Simulation summary

Experiment gives Ag (Fm-3m) a mean surface energy of 1.14 J/m² (crystal-vapor). According to GGA-PBE, the (111) face of elemental silver (Fm-3m) (18.7 Å thick film) (remark: doubtful: it includes the strain energy of another functional's geometry) has a specific surface energy of 0.71 J m-2.

At the GGA-PBEsol level, a neutral vacant Hg site in MgHgS2 (R3m) (28 atoms per supercell, pure elements as reference) shows a formation energy of 2.97 eV.

At the r²SCAN level, Hf incorporated on the Sc sublattice in La3Sc (Imm2) (11.1% Hf doping) shows a D(E) averaged from about 0.4 eV below to about 0.4 eV above EF of 1.539 states/eV per atom.

According to rVV10, a 2D slab of TiSnSe4 (Pmn21) (4L) has a mean nearest-neighbor separation of 2.630 Å, a height difference Δz between the highest and lowest atoms of 21.49 Å and a mean spacing of neighbouring layers of 6.100 Å.

As measured, bulk Ru (hexagonal, P63/mmc) has a band gap of 0 eV (a metal, no gap). At the GGA-PBE level, the (10-10) face of hexagonal close-packed ruthenium metal (7.1 Å thick film) shows a computed VBM–CBM gap of 0.00 eV.

According to HSE, the (11-20) face of MgCdSSe (R3m) (6.2 Å thick film) has a computed VBM–CBM gap of 3.23 eV.

Measurements on the (110) surface of Mo (Im-3m) find a work function of 4.95 eV ((110) face). At the PW91 level, the (110) surface of Mo (Im-3m) (4.5 Å film) shows a work function φ of 4.08 eV.

According to PET-OMAD-S (machine-learned potential), SnSi5C2 (Cm) (remark: without LO-TO splitting) has an ω_max(Γ) of 734 1/cm.

According to LDA, IrSn2 (Fm-3m) (remark: doubtful: it includes the strain energy of another functional's geometry) has an E_form of -0.30 eV atom⁻¹.

According to GGA-PBE, As substituting for Sb in Ga2Al2P3Sb (R3m) (1 in 4) (remark: doubtful: it includes the strain energy of another functional's geometry) has a substitution energy E_sub of -0.96 eV.

At the GGA-PBE level, a neutral vacant N site (site 2 of 6) in Ga5AlN6 (Cm) (36-atom supercell) (remark: doubtful: the moment doesn't fit the electron count, so bands are partly filled on this k-mesh) shows a net spin magnetization integrated over the cell of 0.553 Bohr magnetons and a maximum site-projected spin moment of 0.069 Bohr magnetons.

According to PBE+D3(BJ), a 2D slab of CaH4CdO4 (P2/m) (2L) has an ionization potential (IP) of 4.56 eV.

At the LDA level, the (100) face of MnP-type nickel monosilicide (Pnma) (10.3 Å thick film) shows a D(E) averaged from about 0.2 eV below to about 0.2 eV above EF of 0.415 states/eV per atom.

At the r²SCAN level, the (001) surface of GeSiN2O (P21) (9.6 Å film) shows an EA of 3.56 eV.

At the GGA-PBE level, hcp magnesium metal (P63/mmc) shows a D(E) averaged from about 0.4 eV below to about 0.4 eV above EF of 0.392 states/eV per atom.

At the GGA-PBE level, a neutral In vacancy in InGa2Bi3 (P3m1) (24-atom cell) shows a mean outward relaxation of the nearest neighbours around the defect of -0.478 Å and a greatest distance moved by any host atom of 0.504 Å.

According to GGA-PBEsol, the (010) surface of MgSiAs2 (Pna21) (12.6 Å film) has an ionization potential (IP) of 5.34 eV.

At the HSE03 level, SnSSe (P21/m) shows a computed minimum vertical band gap of 1.401 eV.

According to GGA-PBEsol, the (100) face of NiZnSn8 (C222) (12.9 Å thick film) (remark: doubtful: it includes the strain energy of another functional's geometry) has a specific surface energy of 0.78 J m-2.

At the PET-MAD-S 1.6 (machine-learned potential) level, MoW2Al (Imm2) shows a Hill-averaged shear modulus GH of 106.5 GPa, a Young's modulus (Voigt–Reuss–Hill average) of 273.3 GPa, a maximum zone-centre phonon frequency ω_max of the modelled cell of 346.0 1/cm, a formation energy referenced to the Immm phases of Mo3Al and W3Al of 11.36 meV atom⁻¹, a Poisson's ratio (Hill) of 0.283 and a longitudinal wave speed cL in a polycrystal of 5.187 km s⁻¹.

According to GGA-PBE, the (100) surface of Ni2GeSi (Pmn21) (6.8 Å film) has a mean nearest-neighbor separation of 2.298 Å, a film thickness (nucleus to nucleus) of 5.230 Å and a shortest interatomic distance of 2.247 Å.

At the rev-vdW-DF2 level, Pt6SeS5Te6 (P31m) shows a D(E) averaged from about 0.4 eV below to about 0.4 eV above EF of 0.390 states/eV per atom.

According to PET-OMat-S (machine-learned potential), TaAl12 (Im-3) has a volume per atom of 17.3 Å³/atom.

At the r2SCAN+D3(BJ)-ATM level, Al incorporated on the Zn sublattice in copper zinc silicon selenide (I-4) (1 in every 4 substituted) shows a substitution energy E_sub of 1.12 eV.